Calculated properties

formula & symmetry & system & observed & method & remark & result \\
\hline
SiHF₃ & Cmc2₁ & at 1.5 GPa & - & SevenNet-0+D3(BJ) (machine-learned potential) & - & volume 13.3 Å³/atom \\
MgPtAs & F4̄3m & - & - & r2SCAN meta-GGA & - & density of states within about 0.2 eV of the Fermi level 0.412 states/eV per atom; mean Fermi velocity 7.394 10⁵ m/s; Drude plasma energy (mean over directions) 5.957 eV; resistivity times mean free path, ρλ (mean over directions) 11.24 10⁻¹⁶ Ω m² \\
Mn₂SnS₄ & Cmmm & +2.25% shear strain between [010] and [100] & - & HSE06 hybrid DFT & - & lowest optical phonon at the zone centre (negative if imaginary) 73.36 cm⁻¹ \\
SbP₅ & Cm & on the lattice of AsP5 & - & r2SCAN+D3(BJ) & - & mean distance to the nearest neighbour 2.267 Å; mean distance from the Sb site to its 3 nearest neighbours 2.533 Å \\
NaAlVO₄ & I4̄ & - & - & TM & - & volume 14.2 Å³/atom \\
MgTlP & P4/nmm & - & - & DFT (PBEsol) & - & lowest optical phonon at the zone centre (negative if imaginary) 50.00 cm⁻¹ \\
AgCu2 & Immm & - & - & r2SCAN meta-GGA & doubtful: it relaxed to a cell whose proportions differ from the given one's by over 8% & density of states within about 0.2 eV of the Fermi level 0.269 states/eV per atom; mean Fermi velocity 10.97 10⁵ m/s; Drude plasma energy (mean over directions) 8.752 eV; resistivity times mean free path, ρλ (mean over directions) 7.744 10⁻¹⁶ Ω m² \\
kesterite Cu₂CdGeS₄ & I4̄ & - & Cu2CdGeS4 (orthorhombic, Pmn21): band gap = 2.05 eV & SOGGA & - & calculated band gap 0.47 eV \\
TiRhSn & P6₃/mmc & - & - & r2SCAN meta-GGA & - & phonon-limited resistivity at 300 K 24.0 μΩ cm \\
YTiC & P4/nmm & - & - & r2SCAN meta-GGA & - & energy of formation -0.38 eV/atom \\
La₂AuO₂ & I4/mmm & - & - & OFR2 & - & volume 20.5 Å³/atom \\
GaAl2Sb3 & Imm2 & - & - & HSE06 hybrid DFT & - & volume 29.2 Å³/atom \\
CoB & Pnma & - & - & r2SCAN meta-GGA & without LO-TO splitting & top optical phonon 736 cm-1 \\
FeB & Cmcm & +2.4% biaxial strain in the (001) plane & unstrained FeB (Pnma): volume = 8.23 Å³/atom (300 K, diffraction) & MACE-MPA-0 (machine-learned potential) & - & volume 8.0 Å³/atom \\
K₂NaH₂F & Cm & - & - & r2SCAN meta-GGA & - & mean electron mass 0.62 m_e \\
δ-GaSe & - & - & GaSe (P63mc): band gap = 2.3 eV (film, 3 layers, 77 K, scanning tunnelling spectroscopy) & GW (G0W0@PBEsol) & - & calculated smallest direct gap 1.885 eV \\